* Pb3Zn2S2Te3 in Imm2, no. 44: BEEF-vdW cell volume per atom 35.8 Å³/atom
* YNi3Al2 in Cmmm: PET-OMat-S (machine-learned potential) cell volume per atom 14.9 Å³/atom
* TaS2 in P4_2/mnm, no. 136: SevenNet-l3i5 (machine-learned potential) cell volume per atom 20.2 Å³/atom [lab value: TaS2 (Fmm2): volume = 35.06 Å³/atom (diffraction)]
* CuV2O6 in P-1, no. 2, +2% uniaxial strain along [001]: hybrid DFT (HSE06) cell volume per atom 13.3 Å³/atom
* Fe4Pt4Ni in I4/mmm, no. 139: hybrid DFT (HSE06) cell volume per atom 13.9 Å³/atom
* Li2CaAsP in Fmm2, no. 42, I4mm order: DFT-PBEsol (remark: doubtful: it relaxed to a cell whose proportions differ from the given one's by over 8%) cell volume per atom 17.9 Å³/atom
* Ti7Bi in I4/mmm, no. 139: DFT (r2SCAN) cell volume per atom 18.2 Å³/atom
* V3TaS2Se4Te2 in P3m1: rev-vdW-DF2 cell volume per atom 21.1 Å³/atom
* Hf4ZrTi3O4 in Cm, +1.6% biaxial strain in the (010) plane: DFT-PBEsol cell volume per atom 14.3 Å³/atom
* YPd2Zn3 in P6/mmm, no. 191: r2SCAN+D3(BJ) cell volume per atom 16.6 Å³/atom
* Pt2BiSbAs2 in P2_1, no. 4: PET-OMat-S (machine-learned potential) cell volume per atom 21.6 Å³/atom
* ordered Sb1.5P1.5AsAl in R3m, no. 160: PET-OMAD-S (machine-learned potential) cell volume per atom 27.5 Å³/atom
* CsY2TlS4 in P-6m2, no. 187: DFT-PBEsol cell volume per atom 26.5 Å³/atom
* UGe3 in Pm-3m, no. 221: hybrid DFT (HSE06) cell volume per atom 18.0 Å³/atom [lab value: volume = 18.60 Å³/atom (diffraction)]
* Lu4FeMg3 in P4/mmm, no. 123: DFT (r2SCAN) cell volume per atom 23.5 Å³/atom
* WRu3CoSi5 in P4mm, no. 99, +2.4% biaxial strain in the (001) plane: DFT (r2SCAN) cell volume per atom 12.7 Å³/atom
* Li2CaGeSe4 in I-42m, no. 121: hybrid DFT (HSE06) cell volume per atom 23.0 Å³/atom
* Mn2Co3Ge in P-3m1, at 6 GPa: MS-PBEl cell volume per atom 11.1 Å³/atom
* TaNi2 in Cmmm, no. 65: SevenNet-0 (machine-learned potential) cell volume per atom 13.0 Å³/atom [lab value: TaNi2 (I4/mmm): volume = 13.11 Å³/atom (diffraction)]
* SnGe2Si2 in Imm2: DFT (r2SCAN) cell volume per atom 23.9 Å³/atom
* HfPd2In in P4/mmm, no. 123: MACE-MPA-0 (machine-learned potential) cell volume per atom 18.5 Å³/atom
* Ta12Os3Ir in I4/mmm, no. 139: DFT-PBEsol cell volume per atom 16.7 Å³/atom
* Mg2AgH5 in Cmcm, no. 63: r2SCAN+D3(BJ) cell volume per atom 10.6 Å³/atom
* Rh2Ag3 in R-3m, no. 166, at 4 GPa: DFT-PBEsol cell volume per atom 14.9 Å³/atom